Calculated properties

DFT (PBEsol) run on RuAl2Mo2C5 [R3m] finished: mean atomic volume = 9.9 Å³ per atom
N12 run on Cs2K2ZnBi2 [R-3m] finished: Voigt–Reuss–Hill shear modulus = 4.98 GPa, E_VRH = 12.64 GPa, elastic stiffness constant C11 = 16.12 GPa, elastic stiffness constant C12 = 6.04 GPa, elastic stiffness constant C13 = 2.71 GPa
HSE06 hybrid DFT run on HgZn3S2Se2 [R3m], (0001) in-plane biaxial strain of -1% finished: strain perpendicular to the (0001) plane = 0.646 %
DFT (PBEsol) run on MgMnSn [P4/nmm], magnetic moments reversed on every other (110) plane finished: D_calc = 5.634 g cm⁻³, mean nearest-neighbor separation = 2.771 Å
SCAN run on SrB2O4 (strontium metaborate) [Cccm], with the lattice vectors of CaB2O4 finished: electron effective mass m* = 0.90 m_e
DFT (PBEsol) run on Sc3Ru2Fe [P4/mmm], at 12 gigapascals finished: net spin moment = 0.15 μ_B/atom
DFT-LDA run on Cd3SbI3 [Pm-3m] finished: ΔE_f = -0.47 eV atom⁻¹
TM run on C30H20OS [P-1] finished: electron effective mass m* = 2.40 m_e
HSE06 hybrid DFT run on Sr2PdH4 [I4/mmm] finished: calculated smallest direct gap = 1.895 eV
rVV10 run on C18H10Cl2N2O4 [P21/c] finished: mean atomic volume = 10.1 Å³ per atom [experiment: volume 10.73 Å³/atom (305 K, diffraction)]
DFT (PBEsol) run on Mg3CdZnSeTe4 [Cm] finished: mean bond length between the Zn site and its 4 nearest neighbours = 2.594 Å
DFT (PBEsol) run on SiP2O7 (silicon pyrophosphate) [P6_3/m], (0001) in-plane biaxial strain of -1% finished: static dielectric constant ε_0 = 6.0
HSE06+D3 run on Ga2Te5 (digallium pentatelluride) [Cmc2_1], under uniaxial strain of +1.6% in the [100] direction, other dimensions fixed finished: mean nearest-neighbor separation = 2.664 Å, minimum distance from Ga to its nearest neighbors = 2.568 Å, first-shell Ga bond distance (max.) = 2.689 Å
HSE06 hybrid DFT run on Sc2NaAgTe4 [Ima2] finished: ΔE_f = -1.10 eV atom⁻¹
PBEsol+DMFT run on FeGeAl [I4mm] finished: largest local d moment surviving at long times in the paramagnet = 0.734 μ_B, largest instantaneous d-shell magnetic moment = 1.766 μ_B, quasi-particle mass in units of the bare band mass = 2.499
PBEsol+DMFT run on CrN (chromium nitride) [I4/mmm], -2% [100] uniaxial strain finished: calculated energy band gap = 0.00 eV
DFT-LDA run on Bi3SbSe2Te4 [Pm], (010) in-plane biaxial strain of +2% finished: calculated smallest direct gap = 0.198 eV
PBEsol+D3(BJ) run on BeCu2PbSe4 [Aem2] (remark: doubtful: it includes the strain energy of another functional's geometry) finished: relative energy E_rel (reference: I-42m ordering) = 10.05 meV per atom
r2SCAN meta-GGA run on BaCrV2O8 [P-3m1] finished: density of states within about 0.4 eV of the Fermi energy = 0.275 states/eV per atom, spin polarization ratio near the Fermi energy = 99.43 %, largest on-site spin moment = 2.048 μ_B
DFT (PBEsol) run on Fe8Pt6CoPd [P-1], at 20 GPa finished: density of states within about 0.4 eV of the Fermi energy = 0.931 states/eV per atom, spin polarization ratio near the Fermi energy = -4.69 %, largest on-site spin moment = 2.734 μ_B
HSE06+BSE run on AlBiO3 [C2/m], (001) in-plane biaxial strain of -1% finished: reflectance R at λ = 589 nm = 17.39 %, 589 nm refractive index = 2.430
DFT-LDA run on TaVO5 [Pmc2_1], (001) plane strained biaxially by +4.5%, remaining dimensions unchanged finished: electron effective mass m* = 1.31 m_e
DFT-LDA run on PbSnS3 [Cmcm] finished: ΔE_f = -0.58 eV atom⁻¹
r2SCAN meta-GGA run on Pt8Cd [I4/mmm] finished: density of states within about 0.2 eV of the Fermi energy = 0.993 states/eV per atom